Simulation summary

When t-lanthanum vanadate is calculated with r2SCAN+rVV10, the computed energy gap is 3.4 eV. In the lab, LaVO4 (monoclinic monazite, P21/c) shows a band gap of 3.5 eV (powder).

When Ga1 Rh1 Sc2 (P4/mmm) is calculated with r²SCAN, the computed energy gap is 0.0 eV.